DFT-PBEsol predicts that Heusler MnFe2Si (+1.5% [001] uniaxial strain) has a volume of 10.5 A^3/atom. As measured, unstrained MnFe2Si (Fm-3m) has a volume of 10.92 Å³/atom (diffraction).

DFT-PBEsol gives RbAuSe2O8 (P-1) a volume of 16.7 A^3/atom. Experimentally, RbAuSe2O8 (C2/m) has a volume of 15.55 Å³/atom (diffraction).

DFT-r2SCAN predicts that Sr2CaRuO6 (#87) has a volume of 13.5 A^3/atom.

SevenNet-l3i5 (machine-learned potential) predicts that Ru3Zn2Si (#65) has a volume of 13.7 A^3/atom.

DFT-r2SCAN predicts that NaK2OCl (P4/mbm) (remark: doubtful) has a volume of 24.0 A^3/atom.

DFT-PBEsol predicts that Hf4RhCd (P4/mmm) has a volume of 19.7 A^3/atom.

DFT-r2SCAN predicts that Ge3Si (#156) has a volume of 22.0 A^3/atom.

SOGGA11 predicts that MgScZn4 (#47) has a volume of 18.6 A^3/atom.

MACE-MPA-0 (machine-learned potential) predicts that HfTi3O8 (#6) (remark: doubtful) has a volume of 18.2 A^3/atom.

r2SCAN+D3(BJ) predicts that MoVS2Se2 (#156) (at a pressure of 2 GPa) has a volume of 18.2 A^3/atom.

DFT-PBEsol predicts that FeB2 (#62) (at a pressure of 5 GPa) has a volume of 6.9 A^3/atom. Experiment gives FeB2 (P6/mmm) at ambient pressure a volume of 8.12 Å³/atom (diffraction).

HISS predicts that LaNi3Cu2 (#191) (-1.2% equibiaxial strain in (0001)) has a volume of 14.3 A^3/atom.

PET-MAD-S 1.6 (machine-learned potential) predicts that SrAu2MgGe (#44) has a volume of 22.2 A^3/atom.

DFT (LDA) gives PtGeSi (#216) a volume of 16.5 A^3/atom.

r2SCAN+D3(BJ) gives CSe2 (Cmce) (at 3 GPa) a volume of 23.3 A^3/atom.

WC predicts that PtPd2Au (#123) has a volume of 15.5 A^3/atom.

DFT-HSE06 predicts that Cs2LiScCl6 (#225) (at a pressure of 1 GPa) has a volume of 26.5 A^3/atom. Experimentally, Cs2LiScCl6 (R-3m) at ambient pressure has a volume of 27.66 Å³/atom (diffraction).

PBEsol0+SOC predicts that Ga2AsP (#65) has a volume of 22.2 A^3/atom.

GFN1-xTB (tight binding) gives Si5CGe4 (#119) (at a pressure of 12 GPa) a volume of 18.2 A^3/atom.

DFT-r2SCAN gives CdZn5S3Se3 (P3m1) a volume of 22.1 A^3/atom.

MACE-MPA-0 (machine-learned potential) predicts that VNi2Si2 (#139) has a volume of 12.4 A^3/atom.

OFR2 predicts that LiMgLaPd2 (I-4m2) (-0.8% uniaxial strain along [100]) has a volume of 19.9 A^3/atom.

PET-OMat-S (machine-learned potential) gives MgZn2S3 (#119) (at a pressure of 3 GPa) a volume of 20.3 A^3/atom.

MACE-MPA-0 (machine-learned potential) gives Lu3ScB8 (#191) (-1% equibiaxial strain in (11-20)) a volume of 10.7 A^3/atom.